Computed values

RaPtBr6 (R-3m) by SOGGA -> V/N 29.9 Å^3/atom
Cs2MgSnTe4 (I-42m) by TPSS -> V/N 40.6 Å^3/atom
L12 ZrPt3 (Pm-3m) by PBEsol -> V/N 15.9 Å^3/atom [observed: volume = 15.88 Å³/atom (diffraction)]
Ge4S2SeTe (P4mm) by PBEsol -> V/N 21.9 Å^3/atom